First-principles data

PBEsol gives V2LaLiO7 (I-4m2) a cell volume per atom of 11.7 Å³ per atom.

LDA gives PdLi2I6 (I4/mmm) (at 1.5 GPa) a cell volume per atom of 30.5 Å³ per atom.

PBE+U gives Ru2Eu2Mg (P4/mbm) a cell volume per atom of 24.1 Å³ per atom.

PBE predicts that Ni3Pd2Pt3Si4 (Pm) has a cell volume per atom of 13.5 Å³ per atom.

PBEsol predicts that CuAu-ordered Ga2AsP (P-4m2) (+3% biaxial strain in the (001) plane) has a cell volume per atom of 22.4 Å³ per atom.

GFN1-xTB (tight binding) gives SnSi3C4 (P-43m) (+1% uniaxial strain along [111]) a cell volume per atom of 11.8 Å³ per atom.

PBE gives tetragonal ZnF2 (+1.6% biaxial strain in the (001) plane) a cell volume per atom of 12.5 Å³ per atom. In the lab, unstrained ZnF2 (P42/mnm) shows a volume of 11.56 Å³/atom (293 K, diffraction).

PBE+D3(BJ) predicts that ZnSn2CaO4 (I4mm) has a cell volume per atom of 17.6 Å³ per atom.

MACE-MPA-0 (machine-learned potential) gives Nb2ZnSe6 (P42/mnm) (at 8 GPa) a cell volume per atom of 21.6 Å³ per atom.

r2SCAN gives SrHg2Si2 (I4/mmm) a cell volume per atom of 22.9 Å³ per atom.

GFN1-xTB (tight binding) gives AlGa5N6 (Cm) (-2.4% uniaxial strain along [010]) a cell volume per atom of 12.7 Å³ per atom.

PBEsol gives Zr2PbSrO6 (Pmm2) a cell volume per atom of 14.3 Å³ per atom.

PBEsol gives NiCo3Si8 (I4/mmm) (+2.25% biaxial strain in the (001) plane) a cell volume per atom of 12.9 Å³ per atom.

LDA predicts that AlIn4P2Sb3 (Imm2) (+0.5% biaxial strain in the (001) plane) has a cell volume per atom of 29.2 Å³ per atom.

PBEsol predicts that SnLa2N2S2 (P-6m2) (at 2 GPa) has a cell volume per atom of 19.6 Å³ per atom.

PBEsol gives Ni4PtCoFe2 (Pmm2) (+4.5% uniaxial strain along [010]) a cell volume per atom of 11.5 Å³ per atom.